DFT results

compound & space group & system & method & remark & result & measured \\
\hline
ordered ZnS$_{0.5}$Se$_{0.5}$ & P3m1 & +3% uniaxial strain along [11-20] & PBEsol & - & m$_e$* 0.13 mₑ & - \\
Ta$_2$WC$_3$ & Cmcm & - & PET-OMat-S (machine-learned potential) & without LO-TO splitting & maximum zone-center phonon frequency (no LO-TO splitting) 645 cm^-1 & - \\
ordered GeS$_{0.25}$Se$_{0.75}$ & Pm & -0.5% biaxial strain in the (001) plane & rev-vdW-DF2 & doubtful & hole eff. mass (directional harmonic avg.) 0.467 mₑ & - \\
SrPb & Cmcm & - & PBE+D3 & - & volume per atom 36.8 Å^3/atom & volume 35.66 Å³/atom (diffraction) \\
Mg$_4$H$_7$F & Amm2 & - & PET-MAD-S 1.6 (machine-learned potential) & - & compression modulus 58 GPa & - \\
ordered Mg$_{0.5}$Zn$_{0.5}$GeO$_3$ & Cm & - & rigid-ion Morse (force field) & - & VRH shear modulus G 66.74 GPa; Young's modulus E in the Hill approximation 169.7 GPa; Hill-averaged Poisson ratio 0.271; longitudinal wave velocity of the polycrystalline aggregate 6.506 km s⁻¹; transverse wave speed c$_T$ in a polycrystalline solid 3.645 km s⁻¹; elastic Debye temperature θ$_D$ 544.1 K & - \\
rock-salt PbTe & Fm-3m & at 1.5 GPa & RPBE & - & volume per atom 35.2 Å^3/atom & PbTe (Fm-3m) at ambient pressure: volume 33.61 Å³/atom (298 K, diffraction) \\
TiTaAl$_2$ & P4/mmm & - & PBEsol & - & density of states within about 0.2 eV of the Fermi energy 0.676 states/eV per atom & - \\